Simulation summary

TiPdAl5 (P4/mmm) / DFT (LDA) / density of states within about 0.2 eV of the Fermi energy 0.502 states/eV per atom
MgCu2SnSeTe3 (#8) / PET-MAD-S 1.6+D3(BJ) (machine-learned potential) / bulk modulus B 51 GPa
hafnium tin oxide HfSn3O8 (#115), -0.5% uniaxial strain along [001] / DFT-PBEsol / theoretical energy band gap 2.21 eV
intermetallic MnRu3Ga2 (#164), on the lattice of MnNi3Ga2 / DFT-PBEsol / density of states within about 0.2 eV of the Fermi energy 0.512 states/eV per atom / spin polarization near the Fermi level 12.30 % / maximum local spin moment 2.365 Bohr magnetons
B2 RhAl, +2% biaxial strain in the (111) plane, other dimensions held / DFT (LDA) (remark: without LO-TO splitting) / highest phonon wavenumber at q = 0 (without LO–TO splitting) 288 cm⁻¹
barium titanium tungsten oxide BaTiWO6 (#149) / DFT-HSE06 / elastic stiffness constant C13 50.13 GPa / elastic stiffness constant C33 107.6 GPa / elastic stiffness constant C44 29.65 GPa / ν (Hill average) 0.325 / v_L (polycrystal) 5.108 km/s / transverse elastic wave velocity in the polycrystal 2.599 km/s
barium strontium tin carbide BaSr2SnC (#123) / DFT-HSE06 / bulk modulus B 37 GPa
ordered AlAs0.25Sb0.75 (#160) / DFT-PBEsol / elastic stiffness constant C13 31.12 GPa / elastic stiffness constant C33 111.1 GPa / elastic stiffness constant C44 27.08 GPa / ν (Hill average) 0.272 / empirically estimated Vickers hardness 4.623 GPa / v_L (polycrystal) 4.863 km/s
Ni4GaAl3 (P4/mmm) / DFT-PBEsol / formation enthalpy -0.61 eV per atom
ordered Cd0.8Zn0.2Te (#160) / MACE-MPA-0+D3(BJ) (machine-learned potential) / mean atomic volume 33.8 Å^3/atom
lanthanum cobalt silicide LaCo2Si (#166) / HISS / Debye temperature (elastic) 319.1 K
RbAgSnCl6 (P312) / PET-OMat-S (machine-learned potential) / Hill-averaged shear modulus G_H 3.36 GPa / VRH-averaged elastic modulus E 9.19 GPa / elastic stiffness constant C11 22.81 GPa / elastic stiffness constant C12 15.06 GPa / elastic stiffness constant C13 8.27 GPa / elastic stiffness constant C33 10.38 GPa
InSbTe3 (#160) / rVV10 / density of states within about 0.2 eV of the Fermi energy 0.166 states/eV per atom
calcium lanthanum silver fluoride Ca2LaAgF8 (#139) / DFT-PBEsol (remark: without LO-TO splitting) / highest phonon wavenumber at q = 0 (without LO–TO splitting) 417 cm⁻¹
barium zirconium fluoride BaZrF6 (#225) / DFT-r2SCAN / mean atomic volume 24.5 Å^3/atom; vs experiment: BaZrF6 (Cmme): volume = 15.02 Å³/atom (293 K, diffraction)
intermetallic ZnRuGa (#47) / DFT (LDA) / lowest zone-center optical phonon frequency (negative if imaginary) 112.3 cm⁻¹
K2YO6Br (#225) / DFT-PBEsol / v_L (polycrystal) 7.241 km/s / transverse elastic wave velocity in the polycrystal 4.291 km/s / Debye temperature (elastic) 603.2 K
cesium lithium zinc selenide CsLiZnSe2 (#119) / WC (remark: without LO-TO splitting) / highest phonon wavenumber at q = 0 (without LO–TO splitting) 377 cm⁻¹
potassium sodium lithium phosphide KNaLiP (#160) / PBEsol on HSE06 bands + spin-orbit coupling / electron mobility averaged over all directions at room temperature 271.1 cm²/Vs / ab-plane electron mobility μ_e at room temperature 269.4 cm²/Vs / electron mobility μ_e in the c direction at room temperature 274.6 cm²/Vs
Mg2V2O7 (C2/m), -1.5% biaxial strain in the (100) plane / DFT-r2SCAN / strain energy E_s 2.897 meV/atom / average in-plane stress (σ_xx + σ_yy)/2 (tensile > 0) -2.561 GPa
Pt (#194) / RPA@r2SCAN / E − E_fcc 54.02 meV/atom
GaAl3N3P (#8), +3% biaxial strain in the (010) plane / DFT-r2SCAN / density of states within about 0.2 eV of the Fermi energy 0.065 states/eV per atom / strain energy E_s 20.67 meV/atom / average in-plane stress (σ_xx + σ_yy)/2 (tensile > 0) 7.956 GPa
Pd2AlGaTe8 (P-1) / PET-OMat-S (machine-learned potential) / mean atomic volume 26.3 Å^3/atom
TlHBr2 (I4/mcm) / DFT-r2SCAN / directionally averaged hole effective mass (harmonic mean) 0.601 m_e
copper scandium sulfide Cu3ScS4 (#65) / DFT-HSE06 (remark: without LO-TO splitting) / highest phonon wavenumber at q = 0 (without LO–TO splitting) 331 cm⁻¹
cubic TiS2 (#227), -0.75% biaxial strain in the (110) plane / DFT-r2SCAN / volumetric mass density 3.182 g/cm^3 / mean nearest-neighbor separation 2.421 Å / shortest Ti nearest-neighbour distance 2.420 Å / longest center-to-vertex distance in the Ti coordination polyhedron 2.427 Å / ε_⊥ (normal to the (110) plane) 0.451 %; vs experiment: unstrained TiS2 (CdI2 type, P-3m1): density = 3.242 g/cm³ (single crystal, measured density)
ordered MnIn0.5Al0.5 (#123), on the lattice of Mn2InGa / AM05 / magnetic moment 1.22 Bohr magnetons per atom
intermetallic Ti4PtAg (#123) / PET-OMat-S (machine-learned potential) / mean atomic volume 16.9 Å^3/atom
CGe4Si (#156) / DFT-r2SCAN / mean atomic volume 18.7 Å^3/atom
hafnium niobium nitride HfNbN2 (#194) / LDA+SOC / theoretical energy band gap 0.00 eV
CsNaS (P-6m2) / DD-RSH-CAM / theoretical energy band gap 3.79 eV
intermetallic VMo4 (#166) / DFT-PBEsol / lowest zone-center optical phonon frequency (negative if imaginary) 211.5 cm⁻¹